DFT results

* half-Heusler ZrCoSb (space group #216): HSEsol G (polycrystalline average) 95.3 GPa, Young's modulus (isotropic average) 239 GPa, isotropic Poisson's ratio 0.256, elastic constant C11 326 GPa, elastic constant C12 81.9 GPa, elastic constant C13 81.9 GPa [measured: Young's modulus 201 GPa]